{"compound": "BaSi7P10", "space_group": "P1, #1", "system": "(001) in-plane biaxial strain of -1.6%", "method": "DFT (PBEsol)", "atomic volume [A^3/atom]": 20}
{"compound": "MgDy2S3", "space_group": "P-3m1, #164", "method": "PET-OMat-S (machine-learned potential)", "elastic modulus C44 [GPa]": 58.42, "Voigt-Reuss-Hill Poisson ratio ν_VRH": 0.287, "speed of sound (longitudinal, polycrystalline) [km s⁻¹]": 4.760, "transverse wave speed cT in a polycrystalline solid [km s⁻¹]": 2.602, "Debye characteristic temperature from elastic data [K]": 317.5}
{"compound": "strontium sulfite (SrSO3)", "space_group": "P21/m, #11", "method": "r2SCAN meta-GGA", "directionally averaged hole effective mass (harmonic mean) [m0]": 2.350}
{"compound": "Si9C7", "space_group": "P3m1, #156", "method": "rev-vdW-DF2", "atomic volume [A^3/atom]": 12}
{"compound": "Bi2GeO5", "space_group": "Cmc21", "system": "-3% biaxial strain in the (001) plane", "method": "DFT (PBEsol)", "atomic volume [A^3/atom]": 14, "experiment": "unstrained Bi2GeO5 (Cmc21): volume = 14.46 Å³/atom (diffraction)"}
{"compound": "CClN", "space_group": "R3m, #160", "method": "rVV10", "frequency of the lowest Γ-point optical mode (negative values denote imaginary frequencies) [1/cm]": 136.2}
{"compound": "C18H16N2O4", "space_group": "P-1, #2", "method": "rVV10", "remark": "doubtful", "directionally averaged hole effective mass (harmonic mean) [m0]": 4.472}
{"compound": "Ca5PdAg4", "space_group": "P4/mmm, #123", "method": "HISS", "density of electronic states g(E) within roughly 0.2 eV on either side of the Fermi level [states/eV per atom]": 0.456}
{"compound": "WSiC2", "space_group": "R3m, #160", "system": "[1-100] axis strained uniaxially by +0.8%", "method": "r2SCAN meta-GGA", "atomic volume [A^3/atom]": 12}
{"compound": "Au5AgP", "space_group": "P4/mmm", "method": "revTPSS", "remark": "doubtful: it includes the strain energy of another functional's geometry", "ΔEf [eV per atom]": 0.1}
{"compound": "MgIn2SeSTe2", "space_group": "Pc, #7", "method": "PBE0+SOC", "theoretical energy band gap [eV]": 2.3}
{"compound": "C6H9InF3NO", "space_group": "P21/c, #14", "method": "SevenNet-l3i5+D3(BJ) (machine-learned potential)", "remark": "doubtful: the cell is unstable against strain in DFT", "VRH shear modulus G [GPa]": 5.50, "isotropic Young's modulus in the Voigt–Reuss–Hill (VRH) scheme [GPa]": 14.91, "Voigt-Reuss-Hill Poisson ratio ν_VRH": 0.357}
{"compound": "Cs2TeCl4I2", "space_group": "I4/m, #87", "method": "HSE06 hybrid DFT", "atomic volume [A^3/atom]": 39}
{"compound": "niobium monoxide (NbO)", "space_group": "Pm-3m, #221", "system": "uniaxial [111] strain of +1.5%, laterally clamped", "method": "PBEsol+DMFT", "largest local d moment surviving at long times in the paramagnet [μB]": 0.131, "maximum short-time (τ = 0) d-shell moment [μB]": 1.583, "quasiparticle mass renormalisation": 1.131}
{"compound": "Cu4Al", "space_group": "P213, #198", "system": "(110) in-plane biaxial strain of +2%", "method": "r2SCAN meta-GGA", "crystallographic density Dx [g/cm3]": 7.486, "mean nearest-neighbour distance [Å]": 2.455, "minimum first-shell distance around Al [Å]": 2.360, "longest Al–neighbour distance in the first coordination sphere [Å]": 2.702, "out-of-plane strain normal to (110) [%]": -1.789}
{"compound": "C6H18B3Cl6N3Pb3", "space_group": "R3c, #161", "method": "HSE06+D3(BJ)", "theoretical energy band gap [eV]": 4.4}